First-principles data

crystal; symmetry; case; theory; remark; result; observed
intermetallic CoCuAl₂; P4/mmm; at 8 gigapascals; SevenNet-l3i5 (machine-learned potential); -; volume 12 Å3/atom; -
Cd2HgS3; I-4m2; -; LDA (VWN); -; calculated Eg 0.3 eV; -
intermetallic Na₃In; Fm3̄m; -; LDA+SOC; -; calculated Eg 0.0 eV; -
yttrium gallium nitride YGaN₂; P4/mmm; at 3 gigapascals; DFT (LDA); -; K0 192 GPa; -
lutetium barium copper oxide LuBa₂Cu₃O₆; P4/mmm; uniaxially strained by +1.6% along [001]; DFT (PBE); doubtful; electronic density of states near the Fermi level (within about 0.4 eV) 0.262 states/eV per atom; -
VSi₅C₆; P3m1; magnetic ordering: ferromagnetic; DFT (LDA); -; "electronic density of states near the Fermi level (within about 0.4 eV) 0.185 states/eV per atom; maximum site-projected spin moment 0.001 μ_B"; -
1T-TiSe2; P-3m1; -; optB88-vdW; -; volume 22 Å3/atom; volume = 21.60 Å³/atom (diffraction)
MoPAs; Cmc21; +3.6% uniaxial strain along [100]; DFT (PBE); -; "electronic density of states near the Fermi level (within about 0.2 eV) 0.220 states/eV per atom; E_strain 13.47 meV/atom; uniaxial normal stress (compression negative) 7.414 GPa"; -
Zn3Bi2; Pn-3m; -; DFT (LDA); -; volume 26 Å3/atom; -
ordered Ta₀.₅Nb₀.₅W; C2/m; C2/m atomic arrangement with 44% mixed pairs; DFT (PBEsol); -; "electronic density of states near the Fermi level (within about 0.4 eV) 0.681 states/eV per atom; relative energy vs. P2/m ordering -2.593 meV/atom"; -
MgCdO2; P3m1; -; DFT (PBEsol); -; "Voigt–Reuss–Hill shear modulus 28.73 GPa; Hill-averaged Young's modulus 79.15 GPa; second-order elastic constant C11 138.8 GPa; second-order elastic constant C12 82.57 GPa; second-order elastic constant C13 87.58 GPa"; -
ordered CuIn₀.₅Ga₀.₅O₂; P3̄m1; at 9 gigapascals; DFT (PBEsol); doubtful; hole effective mass mh* harmonically averaged over directions 2.857 m0; -